Simulation summary

Calculations on GaAlNP (space group Pmm2) with r²SCAN yield a mean atomic volume of 15.1 Å³/atom. With PBEsol, we obtain for CdCl₂ (cadmium chloride) (space group Pnnm, orthorhombic) a mean atomic volume of 24.3 Å³/atom. Experimentally, CdCl2 (R-3m) has a volume of 24.94 Å³/atom (diffraction). With MACE-MPA-0 (machine-learned potential), we obtain for CoPt₃Ge₂Si₂ (space group Pm, monoclinic) a mean atomic volume of 15.1 Å³/atom. With PET-OMat-S (machine-learned potential), we obtain for LiPd₄AgAl₂ (space group R3̄m, rhombohedral) a mean atomic volume of 14.6 Å³/atom. Calculations on BaH2 (space group Pnma) with optB88-vdW yield a mean atomic volume of 18.5 Å³/atom. In the lab, BaH2 (Pnma) shows a volume of 18.54 Å³/atom (diffraction). With PBE, we obtain for Sb (antimony) (space group R3̄, rhombohedral) a mean atomic volume of 31.3 Å³/atom. Experimentally, Sb (R-3m) has a volume of 29.96 Å³/atom (4 K, diffraction). Calculations on W2MoSi6 (space group C222) with PET-OMAD-S (machine-learned potential) yield a mean atomic volume of 13.3 Å³/atom. Calculations on Ta₂TiC₃ (space group Immm, orthorhombic) with PBE yield a mean atomic volume of 10.9 Å³/atom. With PBE, we obtain for Ta₃W₂Ru₅ (space group P2/m, monoclinic) (+2% biaxial strain parallel to (001)) a mean atomic volume of 15.9 Å³/atom. With WC, we obtain for Mg₅ZnS₆ (space group C2/m, monoclinic) (-2% [100] uniaxial strain) a mean atomic volume of 17.3 Å³/atom. Calculations on WNbTe₄ (space group P6̄m2, hexagonal) (at a pressure of 4 GPa) with rev-vdW-DF2 yield a mean atomic volume of 24.1 Å³/atom. With SevenNet-l3i5 (machine-learned potential), we obtain for ordered CoGe₀.₄Si₀.₆ (space group P4/mmm, tetragonal) (+0.5% biaxial strain parallel to (001)) a mean atomic volume of 11.5 Å³/atom. With PBEsol, we obtain for Sr₂CuSbO₆ (space group Fm3̄m, cubic) a mean atomic volume of 12.2 Å³/atom. Calculations on PbTaCSn (space group P3m1, trigonal) with PBEsol yield a mean atomic volume of 20.8 Å³/atom. With PBE, we obtain for IrCo (space group R3̄m, rhombohedral) (-1.5% biaxial strain parallel to (0001)) (remark: not the ground state) a mean atomic volume of 12.6 Å³/atom. Calculations on 15R-zinc sulfide (space group R3m, rhombohedral) (-1.2% [112̄0] uniaxial strain) with PBEsol yield a mean atomic volume of 19.1 Å³/atom. In the lab, unstrained ZnS (15-layer polytype, R3m) shows a volume of 19.85 Å³/atom (diffraction). Calculations on AlGaPAs (space group Cm, monoclinic) with r²SCAN yield a mean atomic volume of 21.6 Å³/atom. Calculations on Pb2ZrTiO6 (space group I4/m) with PBE yield a mean atomic volume of 13.4 Å³/atom. With r²SCAN, we obtain for NiPt (space group Pm3̄m, cubic) a mean atomic volume of 12.9 Å³/atom. With LDA, we obtain for LiFePO₄ (lithium iron phosphate) (space group Pnma, orthorhombic) (remark: not the ground state) a mean atomic volume of 9.7 Å³/atom. Experiment gives it a volume of 10.39 Å³/atom (293 K, diffraction). Calculations on ScB₃N₄ (space group C2/m, monoclinic) with LDA yield a mean atomic volume of 8.4 Å³/atom. With PBEsol, we obtain for K3MoF6 (space group Fm-3m) (at 15 GPa) a mean atomic volume of 14.6 Å³/atom. Calculations on Sc₂YAlP₄ (space group Pmmm, orthorhombic) (at a pressure of 5 GPa) with MACE-MPA-0 (machine-learned potential) yield a mean atomic volume of 18.4 Å³/atom. Calculations on ScCu2 (space group I4/mmm) (at 10 GPa) with PET-OMat-S (machine-learned potential) yield a mean atomic volume of 13.9 Å³/atom. Calculations on CaMg₂Bi₂ (space group P3̄m1, trigonal) (+3% [0001] uniaxial strain) with PET-MAD-S 1.6 (machine-learned potential) yield a mean atomic volume of 31.0 Å³/atom. When unstrained CaMg2Bi2 (P-3m1) is measured, the volume is 29.76 Å³/atom (diffraction). With MACE-MPA-0 (machine-learned potential), we obtain for Ca₂TiSnO₆ (space group Amm2, orthorhombic) a mean atomic volume of 13.9 Å³/atom. Calculations on rock-salt InSb (space group Fm-3m) with r2SCAN+SOC yield a mean atomic volume of 28.3 Å³/atom. In experiments on InSb (F-43m), the volume is 33.98 Å³/atom (diffraction). With LDA, we obtain for Ag2TaNbO6 (space group R3) a mean atomic volume of 11.6 Å³/atom. With PBE, we obtain for Sr2HfZrO6 (space group I4/m) a mean atomic volume of 14.1 Å³/atom. With r²SCAN, we obtain for Pt₃Cd₄ (space group C2/m, monoclinic) a mean atomic volume of 20.4 Å³/atom. Calculations on SrHf₅ (space group P2/m, monoclinic) with PBEsol yield a mean atomic volume of 24.0 Å³/atom. With PET-MAD-S 1.6 (machine-learned potential), we obtain for NaScSe₂ (space group I4₁/amd, tetragonal) a mean atomic volume of 22.4 Å³/atom.